Crystal	Symmetry	Case	Functional	Remark	Result	lab value
gallium(III) nitride (GaN)	P6₃/mmc, no. 194	-	WC	-	energy relative to the wurtzite structure 575.0 meV/atom	-
GdLuO₃	P3m1, no. 156	-	HSEsol	-	net magnetic moment 1.40 μB/atom	-
Zr₂SiGe	Pmmm, no. 47	-	PBE	-	density of states within about 0.2 eV of the Fermi level 0.427 states/eV per atom; mean Fermi velocity 3.990 10⁵ m/s	-
PbSi₅Ge₆	P3m1, no. 156	-	r2SCAN	-	volume 22.7 Å³/atom	-
ScNbP₂Cl₂	Pm, no. 6	-	LDA	doubtful: it includes the strain energy of another functional's geometry	formation energy -1.21 eV/atom	-
KBiSn₂O₆	Amm2, no. 38	-	PBE	-	formation energy -1.51 eV/atom	-
W₄SSe₆Te	Cm, no. 8	(100) in-plane biaxial strain of -2.25%	PET-OMat-S+D3(BJ) (machine-learned potential)	-	energy relative to the unstrained cell 14.25 meV/atom; mean in-plane stress, positive in tension -5.186 GPa	-
In2BAlN4	Cm	-	HSE06@PBE	-	computed smallest direct gap 1.792 eV	-
AuCuIn	Cmcm, no. 63	(001) in-plane biaxial strain of +2%, no out-of-plane cell relaxation	PBE	-	density of states within about 0.2 eV of the Fermi level 0.284 states/eV per atom; energy relative to the unstrained cell 7.134 meV/atom; mean in-plane stress, positive in tension 3.339 GPa	-
hafnium orthosilicate (HfSiO₄)	P4̄m2, no. 115	-	PBE	-	formation energy -2.56 eV/atom	HfSiO4 (I41/amd): formation enthalpy = -2050 kJ/mol, or -3.542 eV/atom (powder, 298 K, drop solution calorimetry)
hafnia (HfO₂)	P4₂/nmc, no. 137	+1.6% [100] uniaxial strain, lateral dimensions fixed	r2SCAN	-	computed band gap 5.17 eV	unstrained HfO2 (monoclinic, P21/c): band gap = 5.7 eV
BaSrHf₂O₆	Amm2, no. 38	(001) in-plane biaxial strain of +1%	SevenNet-0 (machine-learned potential)	-	volume 14.7 Å³/atom	-
HMnO₂	Cmcm, no. 63	-	r2SCAN	-	density of states within about 0.2 eV of the Fermi level 0.308 states/eV per atom; spin polarisation near the Fermi level 100 %; largest spin moment on one atom 3.848 μB	-
TiTaAl₄	Imma, no. 74	(100) in-plane biaxial strain of +0.8%	SevenNet-0 (machine-learned potential)	-	energy relative to the unstrained cell 0.596 meV/atom; mean in-plane stress, positive in tension 0.746 GPa	-
rhombohedral germanium monotelluride	-	-	PW91	-	elastic constant C13 18.66 GPa; elastic constant C33 37.07 GPa; elastic constant C44 25.18 GPa; Poisson's ratio (Hill average) 0.212; longitudinal speed of sound in a polycrystal 3.321 km/s; transverse speed of sound in a polycrystal 2.008 km/s	Poisson's ratio = 0.27 (resonant ultrasound spectroscopy at room temperature), longitudinal speed of sound = 3.384 km/s (rhombohedral, ceramic, 300 K, ultrasonic flaw detector), transverse speed of sound = 1.74 km/s (polycrystal, 300 K, resonant ultrasound)
A15 Mo₃Ga	-	-	PBEsol	-	density 10.00 g/cm³; mean distance to the nearest neighbour 2.530 Å; lattice constant a 4.915 Å; mean distance from the Mo site to its 14 nearest neighbours 2.856 Å	a = 4.945 Å (A15)
NbTaW₂	Cmm2, no. 35	-	WC	-	density of states within about 0.2 eV of the Fermi level 0.644 states/eV per atom; mean Fermi velocity 5.958 10⁵ m/s	-
CsRbOs₄O₁₂	I4̄m2, no. 119	-	PBEsol	-	density of states within about 0.4 eV of the Fermi level 0.546 states/eV per atom	-
CdMnTe₂	Cm, no. 8	(001) in-plane biaxial strain of +1.5%	PBEsol	-	largest spin moment on one atom 4.140 μB; energy relative to the unstrained cell 2.850 meV/atom; mean in-plane stress, positive in tension 0.979 GPa	-
AlInSb₂	Ima2, no. 46	-	SevenNet-0 (machine-learned potential)	-	volume 33.3 Å³/atom	-
FeNiB	Amm2	-	PBE	-	longest distance from Fe to its first shell of neighbours 2.708 Å	-
BaCaZr₂O₆	P4/mmm, no. 123	at 5 GPa	PBE	-	computed band gap 3.29 eV	-
MgSn₃Zn₂O₆	Pm, no. 6	(001) in-plane biaxial strain of -1.5%	PBE+D3(BJ)	-	lattice constant a 4.898 Å; lattice constant b 3.284 Å; lattice constant c 11.48 Å; density 5.468 g/cm³; mean distance to the nearest neighbour 2.027 Å; shortest distance from O to its first shell of neighbours 1.929 Å	-
Cu3V2Sb4	P63/mmc	-	PBEsol	-	density of states within about 0.4 eV of the Fermi level 0.453 states/eV per atom	-